First-principles data

At the HSEsol level, NaSr$_{2}$O$_{6}$I (#225) shows a calculated energy gap of 4.89 eV.

According to HSE, the (100) face of Ir$_{3}$RhIn$_{4}$ (#139) (9.1 Å film) has a calculated energy gap of 0.00 eV.

At the HISS level, Ba$_{2}$Cd (#139) shows a calculated energy gap of 0.00 eV.

According to HISS, the (100) surface of SrGaAlSe4 (P4/nbm) (11.5 Å film) has a calculated energy gap of 3.48 eV.

At the HISS level, the (001) face of RuPt$_{2}$ (#139) (5.8 Å film) shows a calculated energy gap of 0.00 eV.

At the LDA level, the (100) face of CuZrP$_{2}$ (#129) (8.9 Å film) shows a calculated energy gap of 0.00 eV.

According to r2SCAN+rVV10, the (010) face of TiCoP (#62) (5.3 Å film) has a calculated energy gap of 0.00 eV.

According to HISS+SOC, the (10$\bar{1}$1) face of RaAs$_{2}$O$_{6}$ (#162) (10.4 Å film) has a calculated energy gap of 5.77 eV.

According to GGA-PBEsol, the (100) face of HfO$_{2}$ (#31) (8.5 Å film) (remark: doubtful: two programs disagree under PBEsol) has a calculated energy gap of 3.02 eV. In the lab, bulk HfO2 (monoclinic, P21/c) shows a band gap of 5.7 eV.

At the rev-vdW-DF2 level, ZrH$_{2}$S$_{2}$ (#12) shows a calculated energy gap of 1.06 eV.

At the r²SCAN level, the (100) face of Al$_{2}$BP$_{3}$ (#44) (5.4 Å film) shows a calculated energy gap of 0.50 eV.

At the mBEEF level, HfW$_{2}$Sn (#11) shows a calculated energy gap of 0.00 eV.

According to r²SCAN, the (10$\bar{1}$0) face of MgRh$_{2}$ (#194) (13.2 Å film) has a calculated energy gap of 0.00 eV.

According to HSEsol, the (010) face of ordered PbS$_{0.2}$Se$_{0.4}$Te$_{0.4}$ (#12) (8.8 Å film) has a calculated energy gap of 1.55 eV.

According to HSE, Ba$_{4}$AuAg$_{2}$ (#12) has a calculated energy gap of 0.00 eV.

At the HSE level, a film with its surfaces parallel to the (001) planes of Au$_{3}$Ag$_{6}$In$_{2}$ (about 10 Å thick (on the ordered crystal's own axes), with Bi for the outermost Ag) shows a calculated energy gap of 0.00 eV.

At the HSE level, AgAuPdSn (F-43m) shows a calculated energy gap of 0.00 eV.

At the PBEsol+DMFT level, the (010) surface of SrCuCo2F8 (Cmmm) (3.6 Å film) shows a calculated energy gap of 5.74 eV.

At the GGA-PBEsol level, the (010) face of CoPt$_{2}$Ni$_{3}$ (#8) (3.9 Å film) shows a calculated energy gap of 0.00 eV.

According to HISS, Sc$_{2}$Se$_{2}$Te (#71) has a calculated energy gap of 1.90 eV.

At the HISS level, the (10$\bar{1}$1) face of alpha-B (#166) (4.0 Å film) shows a calculated energy gap of 0.33 eV. Experiment gives bulk B (phase not stated) a band gap of 1.55 eV (298 K).

According to rev-vdW-DF2, KRhSe$_{2}$ (#166) has a calculated energy gap of 0.70 eV.

At the PBEsol+DMFT level, the (110) face of CoPt$_{2}$Ni (#25) (4.3 Å film) shows a calculated energy gap of 0.00 eV.

At the r²SCAN level, the (110) surface of Sr2SnO4 (Cmce) (10.4 Å film) shows a calculated energy gap of 2.73 eV. In experiments on bulk Sr2SnO4 (Cmce), the optical gap is 4.6 eV (roughly, at an unstated temperature, by optical absorption).

According to HSE, the (101) face of Ru$_{2}$IrSi$_{3}$ (#123) (5.6 Å film) has a calculated energy gap of 0.00 eV.

According to HSE, ordered HfTa$_{0.5}$Nb$_{0.5}$O$_{4}$ (#35) has a calculated energy gap of 0.00 eV.

According to GW (G0W0 from PBE), Cu3AgHg2Si2S8 (P1) has a calculated energy gap of 1.13 eV.

According to GGA-PBEsol, the (001) face of Ti$_{2}$NbAl$_{9}$ (#71) (11.5 Å film) has a calculated energy gap of 0.00 eV.

At the HISS level, a (100) film of InGa3 (about 8 Å thick ({110} on the underlying tetragonal axes), with Pd for the outermost Ga) shows a calculated energy gap of 0.00 eV.

According to HSE, the (110) face of Ba$_{3}$MgAg$_{2}$ (#123) (8.6 Å film) has a calculated energy gap of 0.00 eV.

At the rMS-RPBEl level, the (110) face of BaAg$_{2}$SiSe$_{2}$Te$_{2}$ (#42) (14.5 Å film) shows a calculated energy gap of 1.36 eV.

According to r²SCAN, Zn5Hg3Se4Te4 (Cm) (remark: doubtful: the gap is so narrow that the bands may be crossed or inverted) has a calculated energy gap of 0.12 eV.